crystal & space group & functional & result & experiment \\
\hline
trigonal GeSi3 & P3m1, trigonal & GGA-PBEsol & theoretical density 3.159 g cm⁻³; average nearest-neighbour interatomic distance 2.367 Å; lattice parameter a 3.863 Å; lattice constant c 6.380 Å; mean interatomic distance between germanium and its 4 nearest neighbouring atoms 2.388 Å & - \\
monoclinic VNbCN & Pm, monoclinic & MACE-MPA-0 (machine-learned potential) & bulk modulus B0 315 GPa & - \\
tetragonal SnPbSeS & P4/mmm, tetragonal & r2SCAN meta-GGA & theoretical density 6.711 g cm⁻³; average nearest-neighbour interatomic distance 2.997 Å; lattice parameter a 4.239 Å; lattice constant c 6.017 Å; mean interatomic distance between sulfur and its 6 nearest neighbouring atoms 3.001 Å & - \\
trigonal WMoS2Se2 & P3m1, trigonal & HSE06 hybrid DFT & theoretical Eg 1.19 eV & WMoS2Se2 (alloy, P63/mmc): optical gap = 1.74 eV (nanostructure, UV-Vis absorbance) \\